First-principles data

compound	space group	case	observed	method	remark	result
tetragonal MoFe4	I4/m	-	-	EAM (force field)	-	B0 184 GPa
trigonal CrGa2O4	P-3m1	-	-	r2SCAN+rVV10	-	volume 11.3 Å3/atom
monoclinic ZrNbCN	P2_1/m	-	-	PBEsol	without LO-TO splitting	highest-frequency Γ mode without LO–TO splitting 648 cm⁻¹
Ga3Al3P4As2	P3m1	-	-	HSE12	-	theoretical min. direct gap 2.737 eV
Ga4BrCl3	Cm	-	-	HSE06+D3(BJ)	doubtful: it relaxed to a cell whose proportions differ from the given one's by over 8%	average electron effective mass 0.19 m_e
rhombohedral Mg2Pb2SnS5	R3m	at 3 GPa	-	r²SCAN	-	minimum optical phonon frequency ω_min at the Γ point (imaginary modes negative) 38.94 cm⁻¹
orthorhombic Sr6SiGeO2	Imm2	-	-	PBEsol	-	ΔHf -1.43 eV atom⁻¹
scheelite-type SrMoO4	I4_1/a	+1.5% biaxial strain in the (100) plane	unstrained SrMoO4 (I41/a): volume 14.59 Å³/atom (diffraction)	r²SCAN	-	volume 14.9 Å3/atom